Computed values

Q: What does DFT (PBEsol) give for tetragonal HfSnSi2O8 (I-4m2, #119) (remark: doubtful: it includes the strain energy of another functional's geometry)?
A: The formation enthalpy is -2.67 eV per atom.

Q: What does DFT (PBEsol) give for trigonal MgCd2Te3 (P3m1, #156)?
A: The calculated minimum direct energy gap is 0.998 eV.

Task: estimate the PET-OMat-S (machine-learned potential) result for tetragonal ordered Ga0.75Al0.25 (I4/mmm, #139) (remark: without LO-TO splitting).
Answer: ω_max(Γ) 175 cm-1

Task: estimate the GW (G0W0 from PBE) result for cubic SrSnO3 (strontium stannate) (Pm-3m, #221) (at 20 GPa).
Answer: calculated band gap Eg 4.66 eV
In experiments on SrSnO3 (perovskite, Pnma) at ambient pressure, the optical gap is 4.06 eV.

Q: What does PET-OMat-S (machine-learned potential) give for Ta2Be (I4/mcm)?
A: The formation enthalpy is -0.17 eV per atom.

Task: estimate the PBE+D3(BJ) result for trigonal GaSbCl3I3 (P3, #143).
Answer: ε(0) 18.6

Q: What does DFT (PBE) give for monoclinic Co3NiCu2 (Cm, #8) (+2% uniaxial strain along [010])?
A: The average volume per atom is 11.3 Å³ per atom.

Q: What does DFT-LDA give for tetragonal Mn2OSe (I-4m2, #119) (remark: not the ground state)?
A: The net magnetic moment μ is 1.51 μB/atom.

Task: estimate the DFT-LDA result for tetragonal Zr2GeSiO8 (P-4m2, #115) (+3% biaxial strain in the (100) plane, other dimensions held).
Answer: strain energy Es 28.92 meV/atom and average in-plane normal stress (+ tensile, − compressive) 6.040 GPa

Task: estimate the DFT (PBEsol) result for trigonal ZrSi3C4 (P3m1, #156).
Answer: calculated band gap Eg 0.70 eV

Task: estimate the DFT (PBEsol) result for orthorhombic Ag7Cd (Cmmm, #65) (+2% biaxial strain in the (010) plane).
Answer: calculated band gap Eg 0.00 eV

Task: estimate the SevenNet-l3i5 (machine-learned potential) result for cubic CdGa2Se4 (cadmium gallium selenide) (Fd-3m, #227).
Answer: average volume per atom 24.4 Å³ per atom
Experiment gives CdGa2Se4 (I-4) a volume of 25.28 Å³/atom (diffraction).

Task: estimate the r2SCAN meta-GGA result for tetragonal PbAlAsSe (P4/mmm, #123).
Answer: formation enthalpy -0.24 eV per atom

Task: estimate the DFT-LDA result for monoclinic YSc2N3 (C2/m, #12) (+1.5% uniaxial strain along [010], other dimensions held).
Answer: electronic density of states near the Fermi level (within about 0.4 eV) 0.044 states/eV per atom, strain energy Es 3.157 meV/atom and uniaxial stress (tension positive) 5.839 GPa

Q: What does r2SCAN meta-GGA give for B2 LaMg?
A: The electronic density of states near the Fermi level (within about 0.2 eV) is 1.037 states/eV per atom and the mean carrier speed at the Fermi energy is 3.515 10⁵ m/s.

Task: estimate the r2SCAN meta-GGA result for tetragonal SrFeCO2 (P4/mmm, #123).
Answer: electronic density of states near the Fermi level (within about 0.2 eV) 0.241 states/eV per atom, spin polarization near EF 13.40 % and maximum spin magnetic moment on a single atom 2.743 μ_B

Task: estimate the DFT (PBEsol) result for MnP-type PtGe (Pnma) (-2.4% biaxial strain in the (001) plane).
Answer: longest center-to-vertex distance in the Ge coordination polyhedron 2.664 Å and strain perpendicular to the (001) plane 2.818 %

Task: estimate the SCAN result for cubic Sr2HfZrO6 (Fm-3m, #225).
Answer: formation enthalpy -3.68 eV per atom

Q: What does PET-MAD-S 1.6 (machine-learned potential) give for orthorhombic tridymite (SiO2) (C2221) (-1% biaxial strain in the (001) plane)?
A: The average volume per atom is 14.5 Å³ per atom.
In the lab, unstrained SiO2 (C2221) shows a volume of 15.08 Å³/atom (diffraction).

Q: What does PET-OMAD-S+D3(BJ) (machine-learned potential) give for Sn3SSe5 (R3) (+1.5% biaxial strain in the (0001) plane)?
A: The strain energy Es is 2.958 meV/atom and the average in-plane normal stress (+ tensile, − compressive) is 1.344 GPa.

Task: estimate the HSE03 result for CSi9 (I-4).
Answer: calculated band gap Eg 1.18 eV

Q: What does DFT (PBEsol) give for TaNb5N6 (Pmm2) (-0.5% biaxial strain in the (100) plane)?
A: The strain energy Es is 1.403 meV/atom and the average in-plane normal stress (+ tensile, − compressive) is -3.907 GPa.

Task: estimate the DFT (PBEsol) result for tetragonal PbO (lead(II) oxide) (P4_2/mmc, #131).
Answer: average volume per atom 19.7 Å³ per atom
In the lab, PbO (P4/nmm) shows a volume of 19.84 Å³/atom (diffraction).

Q: What does SevenNet-l3i5 (machine-learned potential) give for hexagonal LiFe2Tl (P6_3/mmc, #194)?
A: The average volume per atom is 15.1 Å³ per atom.